crystal, symmetry, system, functional, remark, result, experiment
chalcopyrite AgGaSe2, I-42d, -, DFT-PBEsol, -, enthalpy of formation -0.41 eV/atom, "formation enthalpy -239.4 kJ/mol (298 K, EMF)"
FeCoPtNi, P4mm, -, PET-OMat-S (machine-learned potential), without LO-TO splitting, ω_max(Γ) 259 1/cm, -
ZrB₂, -, "(112̄0)-cut slab, ≈9 Å thick, Zr → Hf substitution at the outermost Zr sites", DFT (LDA), -, work function Φ 4.52 eV, -
NiCoB, Fmmm, -, LAK, -, net magnetic moment μ 0.54 μB/atom, -
SnGe₄Si, P3m1, "(112̄0) face, 8.2-Å-thick slab passivated with hydrogen", DFT-PBEsol, -, "distance between the slab's top and bottom atomic planes, not counting H 6.457 Å; shortest distance between non-H atoms 2.391 Å", -
In₂CuAu, P3̄m1, "(101̄0) face, film thickness 14.6 Å", AM05, doubtful, average DOS within approximately ±0.2 eV of the Fermi level 0.377 states/eV per atom, -
ordered Na₀.₅Li₀.₅AlS₂, P3m1, -, DFT-PBEsol, doubtful: it includes the strain energy of another functional's geometry, enthalpy of formation -1.04 eV/atom, -
PdPtSi₂, Pmc2₁, "(010) face, film thickness 6.0 Å", WC, -, work function Φ 4.97 eV, -
Mo₃S₄Se₂, Cm, -, MACE-MPA-0+D3(BJ) (machine-learned potential), -, Voigt–Reuss–Hill shear modulus 48.07 GPa; polycrystalline Young's modulus (Hill) 120.4 GPa; polycrystalline Poisson's ratio ν (Hill average) 0.253, -
SnPbAg₂Se₄, I4̄, "In at the Sn position, 1/4 substitution", PET-OMat-S (machine-learned potential), -, ΔE_sub -0.26 eV, -
cubic perovskite AlLaO₃, -, -, DFT-PBE, -, calculated E_gap 3.50 eV, AlLaO3 (amorphous): band gap 5.6 eV
SnAl₃, I4/mmm, "neutral Al vacancy (site 2 of 2), supercell size: 32 atoms, chemical potential limit: Al-rich", LAK, doubtful: it includes the strain energy of another functional's geometry, ΔE_f -0.16 eV, -
Al₅Zn₂, C2/m, "neutral Al vacancy (next to 10 Al and 2 Zn), supercell size: 35 atoms, chemical potential limit: Zn-rich", DFT-PBE, -, ΔE_f 0.52 eV, -
B2 CsCl, -, "neutral Cl self-interstitial, supercell size: 32 atoms, chemical potential limit: Cl-rich", DFT-r2SCAN, doubtful: it includes the strain energy of another functional's geometry, ΔE_f 1.59 eV, -
Cs2SnI6, Fm-3m, "(111) surface, 13.9 Å film", PET-MAD-S 1.6 (machine-learned potential), -, surface energy γ 0.07 J/m², -
HgGeSe₂, Pmn2₁, "(100) face, film thickness 3.9 Å", DFT-PBEsol, -, E_vac − E_VBM 5.53 eV, -
ordered Ga₀.₆Al₀.₄P, Cm, "neutral P vacancy (site 2 of 5), 30-atom host supercell", DFT-PBEsol, "doubtful: the moment doesn't fit the electron count, so bands are partly filled on this k-mesh", total spin magnetic moment of the cell 0.874 μB; maximum local spin moment 0.050 μB, -
RuTiCaSrO₆, Pmmm, -, DFT-PBE, -, enthalpy of formation -2.46 eV/atom, -
B₂NP, R3m, "neutral B antisite on the P site, 52-atom host supercell", DFT-PBEsol, doubtful, total spin magnetic moment of the cell 0.175 μB; maximum local spin moment 0.024 μB, -
MnP-type PdSi, Pnma, -, DFT-PBEsol, -, V/N 14.6 Å³/atom, volume 14.65 Å³/atom (diffraction)
MgCdZnO3, Imm2, "(100) surface, 8.3 Å film", DFT-PBEsol, -, surface energy γ 1.07 J/m², -
Sn₃Ge₃Se₃Te₂S, Amm2, -, RPBE, doubtful: it includes the strain energy of another functional's geometry, enthalpy of formation -0.15 eV/atom, -
epsilon-GaSe, -, "nanosheet, 1 monolayer", r²SCAN+D3(BJ), -, E_vac − E_VBM 6.15 eV, GaSe (P-6m2): ionisation energy 5.4 eV (ultraviolet photoemission in ultrahigh vacuum)
shandite-type Sn₂Ni₃S₂, -, "Ti at the Sn position (8-fold site), 1/8 substitution", DFT-PBE, -, average DOS within approximately ±0.4 eV of the Fermi level 0.569 states/eV per atom, -
HfTiN2, C2/m, -, DFT-PBE, doubtful: it includes the strain energy of another functional's geometry, enthalpy of formation -1.77 eV/atom, -
AlCo, R3̄m, "(101̄0) face, film thickness 3.9 Å", DFT-PBEsol, -, work function Φ 4.35 eV, -
NiPd, R3̄m, "(112̄0) face, film thickness 4.0 Å", DFT-PBEsol, -, work function Φ 4.76 eV, -
CuNa₃K₂Sb₂, R3m, -, DFT-PBEsol, -, enthalpy of formation -0.34 eV/atom, -
Ir4SiGe3, R3, "neutral Ir-on-Ge antisite, 32-atom cell", DFT-PBEsol, doubtful: the cell isn't fully relaxed, average DOS within approximately ±0.4 eV of the Fermi level 0.387 states/eV per atom, -
NbAlO₄, Cmmm, "Mo at the Nb position, biaxial ε_∥ = +2% on (001) ≡ {001}_tet, doping level 1/4", DFT-PBE, doubtful, maximum local spin moment 0.621 μB, -
ordered Ge₁.₅Si₁.₅N₄, P6̄, "neutral Si antisite on the Ge site, 28-atom host supercell", DFT (LDA), -, average nearest-neighbor outward relaxation at the defect site -0.077 Å; max. displacement of host atoms 0.084 Å, -
GeSSe, P3m1, "nanosheet, 2 layers thick", r²SCAN+D3(BJ), -, cleavage energy 0.33 J/m², -